## ScLaTe, (100) thin film, slab thickness of about 9 Å, indexed in the ordered cell, Sc atoms nearest the surface replaced with Nb
DFT (PBE) results
work function: 3.06 eV

## CuPt-type In0.5Ga0.5As, (11-20) surface plane, 8.3 Å slab
DFT (PBEsol) results
surface formation energy: 0.55 J/m²

## CuZrTa (#107), neutral Zr-on-Cu antisite defect (ZrCu), 27-atom simulation cell
DFT (PBEsol) results
density of states within about 0.4 eV of the Fermi energy: 0.915 states/eV per atom

## A-type La2O3, (0001) surface plane, 18.1 Å slab
HSE06@PBE results
EA: 0.97 eV
observed: La2O3 (P-3m1): electron affinity 1.9 eV

## TiNbO4 (Cmmm)
MACE-MPA-0 (machine-learned potential) results
atomic volume: 11.5 Å³/atom

## KRb2AsCl6 (#225)
PBEsol+D3(BJ) results
atomic volume: 29.2 Å³/atom

## Ta2O5 (Cmmm)
r2SCAN meta-GGA results
atomic volume: 13.9 Å³/atom
observed: Ta2O5 (Pmmm): volume 12.73 Å³/atom (diffraction)

## Tl3NSe2S (#8)
PET-MAD-S 1.6 (machine-learned potential) results
remark: doubtful: it relaxed to a cell whose proportions differ from the given one's by over 8%
heat of formation: 0.04 eV per atom

## AlAg (#187), (11-20) surface plane, 4.4 Å slab
DFT (PBE) results
remark: doubtful: it includes the strain energy of another functional's geometry
surface formation energy: 0.95 J/m²

## GaAlAsSb (P3m1), (11-20) surface, 8.5 Å film
DFT-LDA results
remark: doubtful: it includes the strain energy of another functional's geometry
surface formation energy: 0.58 J/m²

## AsPV2O8 (#38)
revTPSS results
remark: doubtful: it includes the strain energy of another functional's geometry
formation energy referenced to the Cmcm phases of PVO4 and AsVO4: 7.501 meV per atom

## Ga2InN3 (#193)
r2SCAN+rVV10 results
remark: doubtful: it includes the strain energy of another functional's geometry
heat of formation: -0.05 eV per atom

## ZnSiO3 (#12), (100) surface plane, 5.9 Å slab
DFT (PBE) results
ionization potential: 7.07 eV

## Ga3AlN2P2 (Cmm2)
DFT-LDA results
heat of formation: -0.50 eV per atom

## LiAlSi (P4/nmm)
r2SCAN+D4 results
density of states within about 0.4 eV of the Fermi energy: 0.121 states/eV per atom

## Au (#229), (110) surface plane, 11.5 Å slab
EAM (force field) results
surface formation energy: 0.81 J/m²
observed: Au (Fm-3m): mean surface energy 1.4 J/m² (solid-vapor)

## Ga2Li3 (#166), (0001) surface plane, 9.2 Å slab
WC results
remark: doubtful: it includes the strain energy of another functional's geometry
surface formation energy: 1.92 J/m²

## ordered ZrS1.5Se0.5 (#156), neutral Se monovacancy (VSe), 24-atom supercell, elemental reference states
PBE+D3(BJ) results
energy of formation: 3.35 eV

## Ga6Te3SeS2, neutral S vacancy in a sheet, 36-atom cell
DFT (PBEsol) results
remark: doubtful
EA: 4.87 eV

## Sn2GeTe2Se4, sheet
r2SCAN meta-GGA results
work function: 5.38 eV

## MoN, (11-20) thin film, ~9 Å thick, outermost Mo replaced by W
r2SCAN meta-GGA results
work function: 4.69 eV

## Al5Co4Nb2Ti (#6)
DFT (PBEsol) results
average bond length from Ti to its 12 closest atoms: 2.671 angstrom
average bond length from Nb to its 12 closest atoms: 2.686 angstrom

## bcc Fe, (001) surface plane, 12.9 Å slab
EAM (force field) results
surface formation energy: 2.46 J/m²
observed: Fe (δ, Im-3m): mean surface energy 2.22 J/m² (high temperature, printed temperature unit doubtful)

## willemite-II Si3N4 (#220), neutral Si monovacancy (VSi), Si-rich case, periodic cell with 28 atoms
DFT (PBE) results
energy of formation: 10.08 eV

## 3R-MoS2 (#160), 2D form, 4 ML
r2SCAN meta-GGA results
remark: doubtful
EA: 4.27 eV
observed: MoS2 (P63/mmc): electron affinity 4 eV

## InSc2N3 (#71), S at the N position (SN) (site 1 of 2), 1 in every 15 substituted
DFT (PBEsol) results
length of lattice vector a: 3.248 angstrom
lattice parameter b: 4.592 angstrom
c: 9.712 angstrom
average of the 6 shortest interatomic distances from the doping site: 2.480 angstrom
relative change in volume per atom: 3.475 %

## Sn2GeSe6 (#12), 2D form, 2 ML
HSE06 hybrid DFT results
remark: doubtful: the step to a band edge, which was taken from another method's bands, may not hold here
theoretical bandgap: 0.93 eV

## epsilon-GaSe
GLLB-SC results
conduction-band effective mass: 0.13 mₑ
observed: GaSe (phase not stated): electron mass 0.5 m_e (in the basal plane)

## epsilon-TaN (#189), (10-10) surface plane, 16.6 Å slab
revPBE results
work function: 4.28 eV
observed: TaN (phase not stated): work function 4.3 eV (film, approximate, gate metal)

## InS (#12), 2D form, 1 layer thick
PBE+D3(BJ) results
EA: 3.72 eV

## Nb2W2Mo (C2/m), (100) surface, 12.9 Å film
DFT-LDA results
work function: 3.88 eV

## AlPtMo6 (#200), In at the Al position (InAl), 1 in every 4 substituted
PET-OMat-S (machine-learned potential) results
substitutional energy: 1.86 eV